First-principles data

| Crystal | Symmetry | System | lab value | Functional | Remark | Highest Γ-point phonon frequency [1/cm] |
|---|---|---|---|---|---|---|
| BiSb3STe5 | Pm | +2.4% uniaxial strain along [001] | - | r²SCAN+D3(BJ) | without LO-TO splitting | 186 |
| wolframite-type MoNiO4 | - | - | highest zone-centre phonon = 852 cm⁻¹ (polycrystal, 295 K, Raman spectroscopy) | HSE06 | not the ground state; without LO-TO splitting | 898 |
| GeBiTe3 | R-3 | +4.5% uniaxial strain along [1-100], other dimensions held | - | HSE06+D3(BJ) | without LO-TO splitting | 300 |
| CuAg | Pmmn | - | - | AM05 | without LO-TO splitting | 208 |
| thallium cadmium lead bromide Tl2CdPbBr6 | R3, No. 146 | - | - | SevenNet-l3i5 (machine-learned potential) | without LO-TO splitting | 145 |
| lead niobium oxide PbNb2O6 | C2/m, No. 12 | - | - | MACE-MPA-0 (machine-learned potential) | without LO-TO splitting | 795 |
| MgHfCu4 | F-43m | - | - | optPBE-vdW | without LO-TO splitting | 303 |
| As2GeTe4 | R-3m, No. 166 | - | - | rVV10 | without LO-TO splitting | 179 |
| ordered GeS0.5Se1.5 | Cm, No. 8 | -1.2% biaxial strain in the (001) plane | - | rVV10 | without LO-TO splitting | 377 |
| Cu2ZnSiTe4 | I-4 | - | - | PET-OMat-S (machine-learned potential) | without LO-TO splitting | 328 |
| palladium zinc phosphide Pd5ZnP | P4/mmm, No. 123 | - | - | PET-OMat-S (machine-learned potential) | without LO-TO splitting | 325 |
| Rh-Sn compound RhSn2 | I4/mcm, No. 140 | - | - | PBEsol | without LO-TO splitting | 234 |